Computed values

Q: What does DFT (r2SCAN) give for ZnRb₂Ge [Cmcm]?
A: The V/N is 34.6 Å^3/atom.

Q: What does DFT (r2SCAN) give for ordered Ga₀.₅In₀.₅As [Pmc2₁]?
A: The V/N is 25.5 Å^3/atom.

Task: estimate the DFT-PBEsol result for LaVO3 [Pnma] (remark: not the ground state).
Answer: V/N 11.7 Å^3/atom
Experiment gives it a volume of 12.11 Å³/atom (diffraction).

Task: estimate the hybrid DFT (HSE06) result for AgCuGa2Se4 [I-4].
Answer: V/N 23.6 Å^3/atom

Task: estimate the r2SCAN+rVV10 result for GeSb₂Te₄ [C2/m].
Answer: V/N 31.1 Å^3/atom

Q: What does rVV10 give for Al3GaGe4Se4 [Pm]?
A: The V/N is 25.3 Å^3/atom.

Q: What does PET-MAD-S 1.6 (machine-learned potential) give for BC₂V₆ [R3̄]?
A: The V/N is 11.0 Å^3/atom.

Task: estimate the TM result for rock-salt CaO.
Answer: V/N 13.9 Å^3/atom
Measurements on it find a volume of 13.97 Å³/atom (293 K, diffraction).